DFT results

Task: estimate the DFT (r2SCAN) result for ordered Zr0.5Ti0.5Sb [#4].
Answer: magnetic moment 0.00 μ_B/atom

Task: estimate the r2SCAN+D4 result for germanium diiodide [#148].
Answer: magnetic moment 0.00 μ_B/atom

Task: estimate the DFT-PBE result for dichromium boride [#140].
Answer: magnetic moment 0.00 μ_B/atom

Task: estimate the DFT (r2SCAN) result for the (112) surface of Ca2Pd2Ag [Immm].
Answer: E_vac − EF 3.26 eV

Experiment gives CaMoO4 (I41/a) a volume of 12.99 Å³/atom (298 K, diffraction).
Task: estimate the DFT (r2SCAN) result for scheelite-type calcium molybdate [#88].
Answer: cell volume per atom 12.9 Å3/atom

Task: estimate the DFT (r2SCAN) result for sodium erbium selenide (NaErSe2) [#166].
Answer: formation energy per atom -1.99 eV/atom

Task: estimate the VASP (PBEsol with hybrid band edges) result for a solid solution of 50 mol% GaSb in GaAs, Zn-doped at a level of 10^18.17 cm⁻³, grown under hydrogen (10^−1 bar, 600 °C, anion share 0.6) and thermally annealed at 400 °C.
Answer: log10 of the hole concentration in cm⁻³ 18.17, thermal ionisation energy of the acceptor 0.0165 eV, log10 of the compensating charge concentration in cm⁻³ 13.85 and supersaturation Δμ -0.680 eV

Q: What does DFT (r2SCAN) give for barium calcium hydride (Ba2CaH6) [#139]?
A: The magnetic moment is 0.00 μ_B/atom.

Task: estimate the r2SCAN+rVV10 result for a (010) slab of potassium indium chloride (KInCl2) [#63].
Answer: E_surf 0.18 J/m^2

In the lab, GeS (amorphous) shows a density of 3.31 g/cm³.
Task: estimate the rev-vdW-DF2 result for germanium monosulfide [#29].
Answer: volumetric mass density 4.09 g/cc and energy above the convex hull of competing phases 33 meV per atom

Q: What does DFT (r2SCAN) give for the (201) surface of HfIrSi [Pnma]?
A: The E_surf is 2.48 J/m^2.

Q: What does a hybrid's calculation of manganese's light (HSE06 ΔSCF on r2SCAN+U's structure, scaled to measurement) give for strontium cadmium zinc fluoride (SrCdZnF6) [#36] (ion: Mn2+)?
A: The Eem(Mn²⁺) is 2.24 eV.

Task: estimate the hybrid DFT (HSE06) result for sodium lutetium oxide (NaLuO2) [#166].
Answer: calculated band gap Eg 5.58 eV

Task: estimate the DFT (r2SCAN) result for scandium zirconium fluoride (ScZrF7) [#102].
Answer: energy above the convex hull of competing phases 28 meV per atom

Task: estimate the DFT (r2SCAN) result for lithium scandium carbide (LiScC) [#129].
Answer: cell volume per atom 11.4 Å3/atom

Task: estimate the r2SCAN+rVV10 result for YBS3 [Pna21].
Answer: magnetic moment 0.00 μ_B/atom